HSE06 gives Ba2PdTiO5 in No. 123 a calculated least direct gap of 2.70 eV and a calculated band gap with spin-orbit coupling of 2.47 eV.
r2SCAN gives the (10-13) surface plane of ZrNb3O6 in No. 182 a surface energy of 1.47 J/m2.
r2SCAN+U with independent particles and r2SCAN+U's gap predicts that monoclinic vanadium trioxide has a spread of the onset of absorption between polarisations of 0.27 eV, an electronic permittivity by independent particles of 7.65, an absorption coefficient at 589 nm of 13.30 per μm and a limiting solar efficiency of a film 30 nm thick of 8.9 %.
HSE06 gives BeZnSnGeAs4 in I-4 a calculated least direct gap of 1.46 eV.
r2SCAN+rVV10 predicts that the (212) surface plane of ordered Hf0.5Ti2.5Te in No. 115 has a surface energy of 1.48 J/m2.
r2SCAN predicts that the (10-10) surface of Ti6O9(BO3)N in P-6 (remark: may be polar) has a surface energy of 1.35 J/m2.
r2SCAN+rVV10 predicts that Tl2ReO3F3 in No. 156 has a highest vibration at Γ, without the longitudinal shift of 961 cm⁻¹, a strongest Raman line between 120 and 400 cm⁻¹ of 376 cm⁻¹, a scattering efficiency of the strongest Raman line between 120 and 400 cm⁻¹ of 427.3 10⁻⁹ per cm and steradian, a share of the strongest Raman line between 120 and 400 cm⁻¹ in the spectrum's area of 26 % and a scattering efficiency of all the Raman lines between 120 and 400 cm⁻¹, longitudinal ones aside of 505.2 10⁻⁹ per cm and steradian.
r2SCAN predicts that TaMnCo4 in No. 156 has a net moment of 1.57 μB/atom.
HSE06 with spin-orbit coupling where it matters, over all directions predicts that InSiPSe in No. 160 has a mean electron mass of 0.37 m_e.
r2SCAN gives Li2Ti3O6 in No. 141 a contrast of the reflectance between polarisations at 555 nm of 40 points.
r2SCAN+D4 gives HfO(SeO3) in Pnma a shear modulus of 41 GPa and a Young's modulus of 103 GPa.
HSE06 gives BaZrTeO6 in No. 149 a calculated least direct gap of 4.37 eV.
isotropic Eliashberg theory in r2SCAN gives Ba2Ni2Cu in No. 64 a superconducting temperature by isotropic Eliashberg theory in r2SCAN, with any correction for spin-orbit coupling of 0.2 K.
DD-RSH-CAM with spin-orbit coupling gives CuNbO3 in R3c a calculated band gap of 2.28 eV. Experimentally, CuNbO3 (C2/m) has a band gap of 2.0 eV.
r2SCAN predicts that Na4F in No. 166 has a density of 1.43 g/cm³, an energy above competing phases of 60 meV/atom, a cohesive energy of 2.16 eV/atom and a states at Fermi level of 0.26 per eV per atom.
r2SCAN gives the (20-1) surface plane of Ra2BaNb2O8 in No. 15 a surface energy of 0.56 J/m2.
r2SCAN+rVV10 gives the (201) surface plane of Mg3HgCd2Sb12 in No. 5 a surface energy of 0.54 J/m2.
PBEsol gives NiMn5N5 in No. 123 a density of 6.95 g/cm³, an energy above competing phases of 78 meV/atom and a states at Fermi level of 0.38 per eV per atom.
r2SCAN+U gives Sr4CrV3O12 in Cmmm a shear modulus of 115 GPa and a Young's modulus of 286 GPa.
r2SCAN predicts that LiPd2Be13B2 in No. 187 has a density of 3.86 g/cm³, an energy above competing phases of 64 meV/atom, a cohesive energy of 4.17 eV/atom and a states at Fermi level of 0.20 per eV per atom.
r2SCAN+U gives the (01-15) surface plane of nickel stannate in No. 161 a surface energy of 1.90 J/m2.
r2SCAN+U predicts that V2SiB2O10 in No. 5 has a volume of 14.1 Å³/atom.
r2SCAN gives Hf4Zr6Rh9AuPb2Bi8 in P-4 a bulk modulus of 132 GPa.
r2SCAN+rVV10 predicts that NbNS in No. 198 has a density of 5.41 g/cm³ and a cohesive energy of 5.98 eV/atom.